Task: estimate the r²SCAN result for CdGaON (Pca21, #29).
Answer: max. principal κ_L (300 K, BTE, r2SCAN) 16.80 W m-1 K-1

Q: What does r²SCAN+rVV10 give for RaCaMgAs2 (Cmc21, #36)?
A: The ΔE_f is -1.26 eV atom⁻¹.

Q: What does r²SCAN+rVV10 give for MgV8O20 (P-1, #2)?
A: The G is 43 GPa and the elastic modulus (E) is 110 GPa.

Q: What does isotropic Eliashberg theory in r²SCAN give for Cu3Zn4Ga (P-6m2, #187)?
A: The r2SCAN-based critical temperature within the isotropic Migdal–Eliashberg formalism is 0.0 K.

Q: What does r²SCAN+U+rVV10 give for TmFeO3 (Pnma)?
A: The calculated density is 8.34 g/cm^3 and the energy above the lowest-energy combination of other phases is -39 meV per atom.
In the lab, it shows a density of 8.15 g/cm³ (orthorhombic perovskite).

Q: What does r²SCAN+rVV10 give for antiperovskite Y3AlC?
A: The G is 71 GPa and the elastic modulus (E) is 166 GPa.

Task: estimate the DD-r²SCANH with spin-orbit coupling result for hexagonal yttrium indate (P63cm, #185).
Answer: computed band gap E_g 4.58 eV
Measurements on YInO3 (P63cm) find a band gap of 3.8 eV (powder, diffuse reflectance edge).

Q: What does HSE06 give for CaGeTe2 (R-3m, #166)?
A: The ε(0) is 80.2.